DFT results

Formula  Symmetry  System  experimental value  Theory  Result
ordered Ge$_{0.5}$SiSn$_{0.5}$C  Imm2  -  -  MACE-MPA-0 (machine-learned potential)  formation energy 0.2 eV/atom
Fe-Pd-Ni compound Fe$_2$PdNi  P3m1  external pressure of 10 GPa  -  DFT (PBEsol)  volume 12 Å³/atom
K2PtCl4  P4/mmm, tetragonal  -  volume = 29.23 Å³/atom (diffraction)  PET-OMAD-S (machine-learned potential)  volume 29 Å³/atom
CdSiP$_2$  P3m1  -  CdSiP2 (I-42d): band gap = 2.2 eV  rVV10  computed band gap 0.0 eV
GaSb (gallium antimonide)  R$\bar{3}$m  -  -  r2SCAN meta-GGA  density of states within about 0.2 eV of the Fermi level 0.481 states/eV per atom; mean Fermi velocity 13.59 10⁵ m/s
Sc-V-Cu compound ScVCu$_2$  P4/mmm  -  -  SevenNet-l3i5 (machine-learned potential)  bulk modulus 126 GPa
GaAl$_2$As$_3$ (gallium aluminum arsenide)  P3m1  (0001) biaxial strain, ε$_∥$ = +2.4%, ε$_⊥$ = 0  -  PET-MAD-S 1.6+D3(BJ) (machine-learned potential)  energy relative to the unstrained cell 13.38 meV/atom; mean in-plane stress, positive in tension 3.765 GPa
Tl$_2$BiSbTe$_4$  C2/m  -  -  PET-MAD-S 1.6 (machine-learned potential)  shear modulus (Hill average) 14.28 GPa; Young's modulus (Hill average) 36.59 GPa; Poisson's ratio (Hill average) 0.281; longitudinal speed of sound in a polycrystal 2.515 km/s; transverse speed of sound in a polycrystal 1.387 km/s; elastic Debye temperature 140.8 K